Computed values

- NbWSi4 in Cmmm, No. 65: PET-OMat-S (machine-learned potential) heat of formation -0.39 eV per atom
- Al4TeSeO2, atomically thin sheet: MS2 (remark: doubtful: it includes the strain energy of another functional's geometry) heat of formation -1.29 eV per atom
- AsSbSTe2 in C2/m: SevenNet-l3i5+D3(BJ) (machine-learned potential) heat of formation -0.14 eV per atom
- Mg2Sn2SiGeO10 in Cm: SevenNet-0 (machine-learned potential) heat of formation -2.04 eV per atom
- CuNi2I6 in C2/m, No. 12, atomically thin sheet, 1 layer thick: r2SCAN+rVV10 (remark: not the ground state; doubtful: it includes the strain energy of another functional's geometry) heat of formation -0.45 eV per atom
- Nb3WC4 in Pm-3m: PET-MAD-S 1.6 (machine-learned potential) heat of formation -0.45 eV per atom
- ZrTi2TaSi8 in Pmm2, No. 25: LDA (remark: doubtful: it includes the strain energy of another functional's geometry) heat of formation -0.61 eV per atom
- Zr5AlSn3 in P6_3/mcm, No. 193: LDA heat of formation -0.68 eV per atom
- Sn3GeSe8 in P2/m, No. 10, atomically thin sheet, 1 layer thick: PBE+D3(BJ) heat of formation -0.22 eV per atom
- InAl2PAs2 in I-4m2, No. 119: PBEsol heat of formation -0.38 eV per atom
- pilsenite (Bi4Te3) in R-3m: PBE heat of formation -0.17 eV per atom
- B2NP in R3m, No. 160: PW91 (remark: doubtful: it includes the strain energy of another functional's geometry) heat of formation -0.40 eV per atom
- Cd6SSe3Te2 in P3m1, No. 156: MACE-MPA-0 (machine-learned potential) heat of formation -0.57 eV per atom
- NbVO5 in Cc: LDA (remark: doubtful: it includes the strain energy of another functional's geometry) heat of formation -2.78 eV per atom
- Ti3PdSi4 in Pm: MACE-MPA-0 (machine-learned potential) heat of formation -0.59 eV per atom
- NbWMo2S8 in Pm: r2SCAN (remark: doubtful: it includes the strain energy of another functional's geometry) heat of formation -1.02 eV per atom
- ZrTiSi2 in P2_1/m, No. 11: r2SCAN (remark: doubtful: it includes the strain energy of another functional's geometry) heat of formation -0.86 eV per atom
- Hf2ZrS6 in C2/m, No. 12, atomically thin sheet, 1 layer thick: PET-OMAD-S+D3(BJ) (machine-learned potential) heat of formation -1.56 eV per atom
- ZrMoTe8 in P422, No. 89: AM05 (remark: doubtful: it includes the strain energy of another functional's geometry) heat of formation -0.36 eV per atom
- Pd2GeSi in Pmn2_1, No. 31: PBEsol heat of formation -0.56 eV per atom
- SnPtSSe3 in Pm, No. 6, atomically thin sheet, 1 layer thick: PBE (remark: doubtful: it includes the strain energy of another functional's geometry) heat of formation -0.37 eV per atom
- Zr3Au4Pb2 in P-62m, No. 189: optB88-vdW heat of formation -0.21 eV per atom
- HfSeTe in P3m1, No. 156: vdW-DF-cx (remark: doubtful: it includes the strain energy of another functional's geometry) heat of formation -1.11 eV per atom
- Hf3Rh3SiGe2 in P-6, No. 174: r2SCAN heat of formation -0.99 eV per atom
- TiOBr in Pmmn, No. 59: rev-vdW-DF2 heat of formation -2.39 eV per atom
- cuprite (Cu2O): RPBE (remark: doubtful: it includes the strain energy of another functional's geometry) heat of formation -0.31 eV per atom [lab value: formation enthalpy = -168.6 kJ/mol (cubic)]
- Ga3Al2P4As in R3m: SevenNet-l3i5 (machine-learned potential) heat of formation -0.49 eV per atom
- delta′-Ti2N in I41/amd: PBE heat of formation -1.29 eV per atom [lab value: Ti2N (P42/mnm): formation enthalpy = -397.4 kJ/mol (handbook value quoted as experimental)]
- NbV5Ga2 in P-4m2, No. 115: r2SCAN (remark: doubtful: it includes the strain energy of another functional's geometry) heat of formation -0.20 eV per atom
- Ti2SnS3Se3, sheet: rev-vdW-DF2 heat of formation -0.87 eV per atom
- Ta3ZrNb2Sn2 in Pmm2, No. 25: PBEsol heat of formation -0.14 eV per atom
- Sn2STe2Se in P2/m, No. 10: PET-OMAD-S (machine-learned potential) (remark: doubtful: it includes the strain energy of another functional's geometry) heat of formation -0.21 eV per atom